LaYScAlO6 (space group R3), -1% uniaxial strain along [11-20] by DFT (PBEsol) -> energy relative to the unstrained cell 0.916 meV/atom, uniaxial stress, positive in tension -2.241 GPa
tetragonal BeMn3Te4 (beryllium manganese telluride) (space group P-4m2) by PBEsol+SOC (remark: not the ground state) -> density of states within about 0.2 eV of the Fermi level 0.347 states/eV per atom, largest spin moment on one atom 4.311 μB, largest orbital moment on one atom, in size 0.025 μB
tetragonal intermetallic PtFe6Ni7 (space group P4/mmm), at 1.5 GPa by DFT (PBEsol) -> density of states within about 0.4 eV of the Fermi level 0.928 states/eV per atom, spin polarisation near the Fermi level -31.93 %, largest spin moment on one atom 2.598 μB
rhombohedral Pd6BiAs (palladium bismuth arsenide) (space group R-3m), -0.75% uniaxial strain along [0001] by DFT (PBEsol) -> volume 16 Å³ per atom
monoclinic intermetallic Ca3LaRh4Sn8 (space group Cm), at 1 GPa by HSE06 hybrid DFT -> volume 22 Å³ per atom
orthorhombic TaY2As3O (space group Immm) by HSE06 hybrid DFT -> calculated band gap 0.0 eV
orthorhombic SnZn2GeAs4 (space group Ama2) by MS-PBEl -> density of states within about 0.4 eV of the Fermi level 0.107 states/eV per atom
tetragonal Hf4WN4 (hafnium tungsten nitride) (space group I4/m), +1.2% biaxial strain in the (100) plane by OFR2 -> density of states within about 0.2 eV of the Fermi level 0.172 states/eV per atom
cubic intermetallic MoCr4Al (space group F-43m), +0.75% uniaxial strain along [110] by r2SCAN meta-GGA -> density 7.213 g/cm³, mean distance to the nearest neighbour 2.508 Å, shortest distance from Al to its first shell of neighbours 2.779 Å, longest distance from Al to its first shell of neighbours 2.922 Å, mean transverse strain -0.223 %
Al6N5As (space group R3) by AM05 -> calculated smallest direct gap 2.182 eV
trigonal HgCdSSe (space group P3m1), -1.6% biaxial strain in the (0001) plane by PBEsol+D3(BJ) -> volume 26 Å³ per atom
monoclinic AsS (space group C2/c), at 1.5 GPa by evGW0@r2SCAN -> calculated band gap 2.0 eV; vs measured: AsS (realgar, P21/c) at ambient pressure: band gap 2.5 eV
orthorhombic Ga2PN (space group Amm2) by RPA@r2SCAN -> formation energy 0.0 eV per atom
tetragonal InNd2NO3 (space group I4mm) by HSE06 hybrid DFT -> calculated band gap 2.4 eV
monoclinic LiIn2GaI4 (lithium indium gallium iodide) (space group P2/m) by r2SCAN meta-GGA -> hole mass (harmonic mean over directions) 0.248 m_e
orthorhombic MgNi2O3 (magnesium nickel oxide) (space group Immm) by DFT (PBEsol) -> formation energy -1.3 eV per atom
skippenite (Bi2Se2Te) by rVV10 -> volume 32 Å³ per atom; vs measured: volume 29.43 Å³/atom (diffraction)
triclinic Os9O10 (osmium oxide) (space group P-1) by DFT (PBEsol) -> bulk modulus 237 GPa
Pt2Cu7 (space group Immm) by DFT (PBEsol) -> bulk modulus 190 GPa
orthorhombic Ga2BPAs2 (space group Imm2), +1% biaxial strain in the (001) plane by HSE06 hybrid DFT -> lattice constant a 3.725 Å, lattice constant b 11.35 Å, lattice constant c 5.327 Å, density 4.881 g/cm³, mean distance to the nearest neighbour 2.190 Å, shortest distance from B to its first shell of neighbours 2.088 Å
trigonal Eu2O2Se (space group P-3m1), on the lattice of Eu2O2S by DFT (PBEsol) -> density of states within about 0.2 eV of the Fermi level 1.800 states/eV per atom, spin polarisation near the Fermi level 99.93 %, largest spin moment on one atom 6.087 μB
orthorhombic GaAlS3 (gallium aluminum sulfide) (space group Cmc21), -2.25% biaxial strain in the (010) plane by optB88-vdW -> calculated smallest direct gap 2.834 eV
monoclinic Pt2Sn2S3Se5 (space group Pm) by r2SCAN+rVV10 -> density 6.801 g/cm³, mean distance to the nearest neighbour 2.545 Å, lattice constant a 6.418 Å, lattice constant b 3.708 Å, β of the conventional cell 90.01 °, mean distance from the Sn site to its 6 nearest neighbours 2.659 Å
rhombohedral SnGe6Se3Te4 (space group R3m), +1.5% biaxial strain in the (0001) plane by optB88-vdW -> calculated band gap 0.5 eV